DFT results

With DFT-PBEsol, we obtain for Fe$_3$Ir$_4$ (space group I4/mmm, #139) (remark: doubtful) a formation energy from the elements of 0.0 eV per atom.
Calculations on LaIr2GaSi (space group I4mm) with rMS-RPBEl yield a formation energy from the elements of -0.9 eV per atom.
Calculations on SrCa$_3$Pt$_2$Pd (space group R$\bar{3}$m, #166) (R$\bar{3}$m atomic arrangement with 25% mixed pairs) with r2SCAN+SOC (remark: doubtful: it includes the strain energy of another functional's geometry) yield a formation energy from the elements of -0.7 eV per atom.
With r2SCAN+D3(BJ), we obtain for Y5ScZn6 (space group Immm) (remark: doubtful: it includes the strain energy of another functional's geometry) a formation energy from the elements of -0.4 eV per atom.
With PET-OMAD-S (machine-learned potential), we obtain for MgPd$_6$In (space group P4/mmm, #123) a formation energy from the elements of -0.4 eV per atom.
With DFT-PBEsol, we obtain for BaSrZr$_2$O$_6$ (space group Pmma, #51) (Pmma atomic arrangement with 67% mixed pairs) a formation energy from the elements of -3.4 eV per atom.
Calculations on Fe3Al2Sn (space group P-3m1) with DFT-r2SCAN (remark: doubtful) yield a formation energy from the elements of 0.1 eV per atom.
With DFT-PBEsol, we obtain for MgSc$_2$Zr (space group P4/mmm, #123) a formation energy from the elements of 0.0 eV per atom.
Calculations on FeBiO (space group R-3m) with DFT-r2SCAN yield a formation energy from the elements of -0.7 eV per atom.
Calculations on YRuPt (space group Imma, #74) with DFT-PBEsol yield a formation energy from the elements of -0.7 eV per atom.
With vdW-DF-cx, we obtain for strontium nitride hydride (Sr$_2$NH) (space group Fd$\bar{3}$m, #227) (remark: doubtful: it includes the strain energy of another functional's geometry) a formation energy from the elements of -1.0 eV per atom.
With DFT-r2SCAN, we obtain for La$_2$Ni$_3$MnPb$_4$ (space group P$\bar{4}$m2, #115) (remark: not the ground state) a formation energy from the elements of -0.3 eV per atom.
With DFT-PBEsol, we obtain for RePt$_3$O$_6$ (space group Cmmm, #65) a formation energy from the elements of -0.5 eV per atom.
In the lab, CdTiO3 (R-3) shows a formation enthalpy of -1231 kJ/mol (298 K, Barin's thermochemical tables). Calculations on CdTiO3 (space group Pmc21) with MACE-MPA-0 (machine-learned potential) yield a formation energy from the elements of -2.4 eV per atom.
Calculations on AuCuBi$_2$O$_2$Se$_2$ (space group P$\bar{4}$m2, #115) with DFT-PBEsol yield a formation energy from the elements of -0.6 eV per atom.
With DFT-HSE06, we obtain for Pt$_8$SbP$_2$ (space group C2/m, #12) a formation energy from the elements of -0.4 eV per atom.
Calculations on LaZr$_2$Pb (space group Cmcm, #63) with DFT-r2SCAN yield a formation energy from the elements of -0.4 eV per atom.
Calculations on CaInVF6 (space group P312) with BLYP (remark: doubtful: it includes the strain energy of another functional's geometry) yield a formation energy from the elements of -3.2 eV per atom.
With PET-OMat-S (machine-learned potential), we obtain for TiNb3Co7Al (space group R3m) a formation energy from the elements of -0.3 eV per atom.
With r2SCAN+rVV10, we obtain for Mo2NiCuAl4 (space group Amm2) a formation energy from the elements of -0.2 eV per atom.
Calculations on Mg3CuTi4N8 (space group P1) with DFT-PBEsol (remark: doubtful: it relaxed to a cell whose proportions differ from the given one's by over 8%) yield a formation energy from the elements of -1.2 eV per atom.
Calculations on HfSn2ZrS8 (space group C2/m) with DFT-HSE06 (remark: doubtful: it includes the strain energy of another functional's geometry) yield a formation energy from the elements of -1.0 eV per atom.
With r2SCAN+SOC, we obtain for Mg$_2$Ge$_2$P$_3$As (space group Amm2, #38) (P1 atomic arrangement with 50% mixed pairs) (remark: doubtful: it includes the strain energy of another functional's geometry) a formation energy from the elements of -0.3 eV per atom.
As measured, ZrTiO4 (Pbcn) has a formation enthalpy of -2024.1 kJ/mol (298 K). Calculations on ordered Zr$_{0.5}$Ti$_{0.5}$O$_2$ (space group R$\bar{3}$m, #166) with DFT-PBEsol yield a formation energy from the elements of -3.2 eV per atom.
Calculations on Li$_5$SbO$_4$ (space group C2/m, #12) with DFT (LDA) yield a formation energy from the elements of -1.9 eV per atom.
Calculations on Rb3NaAu2As2 (space group Pm) with PET-MAD-S 1.6 (machine-learned potential) yield a formation energy from the elements of -0.6 eV per atom.
With optB86b-vdW, we obtain for Ta4VMn5 (space group P4/mmm) (remark: doubtful: it includes the strain energy of another functional's geometry) a formation energy from the elements of -0.3 eV per atom.
With DFT-PBEsol, we obtain for NbVPd$_{10}$ (space group C2/m, #12) a formation energy from the elements of -0.3 eV per atom.
Calculations on LiAlSn2O6 (space group Pmm2) with DFT-r2SCAN yield a formation energy from the elements of -2.0 eV per atom.
With DFT-PBEsol, we obtain for Zr$_3$PO (space group R3, #146) (R3 atomic arrangement with 62% mixed pairs) a formation energy from the elements of -1.6 eV per atom.
With N12, we obtain for InGa$_5$P$_2$As$_4$ (space group P3m1, #156) a formation energy from the elements of -0.3 eV per atom.
With SCAN, we obtain for LGSe (LiGaSe$_2$) (space group Ibam, #72) (remark: doubtful: it includes the strain energy of another functional's geometry) a formation energy from the elements of -0.9 eV per atom.